{"formula": "TiMoTe₄", "sg": "No. 187", "case": "applied [112̄0]–[0001] shear of +3%", "xc": "r2SCAN+SOC", "electronic density of states near the Fermi level (within about 0.2 eV) [states/eV per atom]": 0.239}
{"formula": "LuF₃", "sg": "No. 164", "xc": "DFT-PBEsol", "lowest ω_opt(Γ) (< 0 if imaginary) [cm^-1]": 144.1, "mean high-frequency relative permittivity": 2.413, "isotropically averaged refractive index n(λ → ∞)": 1.553, "extraordinary minus ordinary refractive index": 0.000, "measured": "LuF3 (Pnma): electronic permittivity = 2.529 (along a, 295 K, polarized infrared reflectance), refractive index = 1.525 (at 589 nm)"}
{"formula": "cubic InP", "sg": "No. 216", "case": "-1.2% biaxial strain parallel to (001)", "xc": "GFN1-xTB (tight binding)", "remark": "without LO-TO splitting", "ω_max(Γ) [cm^-1]": 340, "measured": "unstrained InP (zinc blende (B3), F-43m): highest zone-centre phonon = 306.9 cm⁻¹ (confocal micro-Raman)"}
{"formula": "Rb₂SiF₆", "sg": "No. 225", "case": "-0.5% axial strain in the [111] direction", "xc": "DFT-PBEsol", "remark": "without LO-TO splitting", "ω_max(Γ) [cm^-1]": 713, "measured": "unstrained Rb2SiF6 (Fm-3m): highest zone-centre phonon = 732 cm⁻¹ (powder, infrared absorption in Nujol mull)"}
{"formula": "Li₂VO₂", "sg": "No. 12", "xc": "DFT-PBEsol", "lattice parameter a [Å]": 5.150, "b [Å]": 3.121, "lattice parameter c [Å]": 5.259, "volumetric mass density [g/cm³]": 3.805, "mean nearest-neighbour distance [Å]": 1.911, "∠(a, c) of the conventional cell [°]": 90.58}
{"formula": "PbSiGe₂", "sg": "No. 6", "case": "ordered P1 structure with 67% unlike-atom pairs", "xc": "DFT-PBE", "computed energy gap [eV]": 0.0}
{"formula": "K2IBr", "sg": "P4/mmm", "xc": "hybrid DFT (HSE06)", "computed direct gap E_g,dir [eV]": 5.175}
{"formula": "In₅BN₆", "sg": "No. 157", "xc": "r2SCAN+D3(BJ)-ATM", "reciprocal of the direction-averaged inverse hole effective mass [mₑ]": 0.187}
{"formula": "ScYTa2O8", "sg": "C2", "xc": "DFT-PBE", "bulk elastic modulus [GPa]": 154}
{"formula": "tetragonal AgI", "sg": "P4/nmm", "xc": "GFN1-xTB (tight binding)", "remark": "doubtful: it relaxed to a cell whose proportions differ from the given one's by over 8%", "computed energy gap [eV]": 2.8, "measured": "AgI (phase not stated): band gap = 2.8 eV (298 K)"}
{"formula": "HfSiO₄", "sg": "No. 65", "xc": "GW (G0W0 from PBE)", "computed energy gap [eV]": 3.8, "measured": "HfSiO4 (amorphous): band gap = 6.0 eV"}
{"formula": "LiNiP₂O₇", "sg": "No. 5", "case": "+0.8% biaxial strain parallel to (100)", "xc": "DFT-PBEsol", "mean atomic volume [Å^3/atom]": 10}